Mo2Ag2Cu in I4mm, No. 107; EAM (force field) (remark: doubtful: it relaxed to a cell whose proportions differ from the given one's by over 8%); wavenumber of the lowest-lying optical phonon at the Brillouin zone centre (negative if imaginary) 71.97 cm⁻¹
SrCaO2 in I41/amd, +3% uniaxial strain along [110], other dimensions held; DFT (r2SCAN); E_strain 7.813 meV per atom; uniaxial stress (tension positive) 5.228 GPa
InN in F-43m, No. 216, (001) plane strained biaxially by +1.2%; DFT-PBEsol (remark: without LO-TO splitting); highest phonon wavenumber at q = 0 (without LO–TO splitting) 450 cm⁻¹ [expt.: InN (F-43m): highest zone-centre phonon = 457 cm⁻¹ (film, Raman scattering)]
K3Ag3P2 in R-3m, No. 166; DFT-PBEsol; Debye temperature ΘD from the average sound velocity 196.8 K
TaSi2C3 in P3m1, No. 156; MACE-MPA-0 (machine-learned potential); c44 69.11 GPa; ν_VRH 0.297; polycrystalline longitudinal sound velocity 6.968 km/s; transverse elastic wave velocity in the polycrystal 3.744 km/s; Debye temperature ΘD from the average sound velocity 546.3 K
InAsS4 in I-4; DFT-PBEsol; me* 0.77 m₀
Zn3SnS4 in I-42m, No. 121; DFT (r2SCAN) (remark: without LO-TO splitting); highest phonon wavenumber at q = 0 (without LO–TO splitting) 308 cm⁻¹
TaW2MoP4 in Pmm2, No. 25; DFT-PBEsol; bulk resistivity at room temperature 17.2 μΩ·cm
Ba3Sr3P3ICl2 in Cm; DFT-PBEsol; wavenumber of the lowest-lying optical phonon at the Brillouin zone centre (negative if imaginary) 58.69 cm⁻¹
Ba5Se4Te in I4/m, No. 87; DFT (r2SCAN) (remark: without LO-TO splitting); highest phonon wavenumber at q = 0 (without LO–TO splitting) 133 cm⁻¹
InB2AlP4 in Pm, No. 6; DFT (r2SCAN); maximum phonon frequency at Γ (simulation cell) 724.5 cm⁻¹
Na2Pd3O4 in Immm, No. 71, uniaxial strain ∥ [001]: -1%; DFT-PBEsol; wavenumber of the lowest-lying optical phonon at the Brillouin zone centre (negative if imaginary) 77.00 cm⁻¹
Mg2Sc2Ni in I4/mmm, +2% biaxial strain in the (001) plane, other dimensions held; MACE-MPA-0 (machine-learned potential) (remark: without LO-TO splitting); highest phonon wavenumber at q = 0 (without LO–TO splitting) 230 cm⁻¹
RbSnH in P2_1/m, No. 11; RPA@r2SCAN; formation energy per atom -0.23 eV/atom
InAl in Cmcm, No. 63; GAM; mean Fermi velocity ⟨vF⟩ 11.80 10⁵ m/s
Ni2AuGa in P4/mmm, No. 123; DFT (LDA); mean atomic volume 12.4 Å³/atom
Ir4PdAuZn6 in I4/mmm, No. 139, uniaxial strain ∥ [001]: +2%; PET-MAD-S 1.6 (machine-learned potential); wavenumber of the lowest-lying optical phonon at the Brillouin zone centre (negative if imaginary) 55.94 cm⁻¹
In4GeSb2Te in I-42m, No. 121; PET-MAD-S 1.6+D3(BJ) (machine-learned potential); wavenumber of the lowest-lying optical phonon at the Brillouin zone centre (negative if imaginary) 40.58 cm⁻¹
As3PTe6 in Pm; rVV10 (remark: doubtful: the cells may differ in a second way, such as a distortion that only some of them made, so their differences needn't come from the stated change); mean atomic volume 29.6 Å³/atom
ScSbNi2O6 in R3, No. 146; optB86b-vdW (remark: not the ground state); net spin moment 0.40 μ_B/atom
ZrWCoSi2 in I-4m2, No. 119; hybrid DFT (HSE06); net spin moment 0.55 μ_B/atom
NbWSSe3 in P3m1, No. 156; r2SCAN+D3(BJ); formation energy per atom -0.86 eV/atom
FePdPt2 in P4/mmm, +1.5% uniaxial strain along [110]; LAK (remark: doubtful); spin polarisation of the electronic states near the Fermi level -54.87 %
MgCdS2 in I-42d, No. 122; DFT (r2SCAN); mean atomic volume 24.0 Å³/atom